First-principles data

When rhombohedral ordered Cd0.25Zn0.75O [R-3m] (on the lattice of MgZn3O4) is calculated with HSE06, the calculated smallest direct gap is 2.373 eV. In the lab, Cd0.25Zn0.75O (alloy, P63mc) shows a band gap of 2.46 eV (film, near-band-edge luminescence).

When triclinic O4Ra3Se2Sr3 [P-1] is calculated with HSE06, the calculated smallest direct gap is 2.760 eV.

We ran HLE17 on β-O3Te and found that its calculated smallest direct gap is 1.569 eV.

We ran HSE06 on tetragonal Cs2H5KOZr [I4mm] and found that its calculated smallest direct gap is 3.764 eV.

When monoclinic Ca6O2Se3 [C2/m] is calculated with r2SCANh, the calculated smallest direct gap is 1.100 eV.

We ran MN12-L on tetragonal Li2MgSiTe4 [I-42m] (-1% uniaxial strain along [100]) and found that its calculated smallest direct gap is 1.812 eV.

When tetragonal Bi2Na2O2SSe [P4mm] (+1.5% uniaxial strain along [001]) is calculated with HSE06, the calculated smallest direct gap is 2.117 eV.

When rutile O2Sn is calculated with GW (G₀W₀@r2SCAN), the calculated smallest direct gap is 2.941 eV. Experiment gives it a band gap of 3.5 eV (rutile).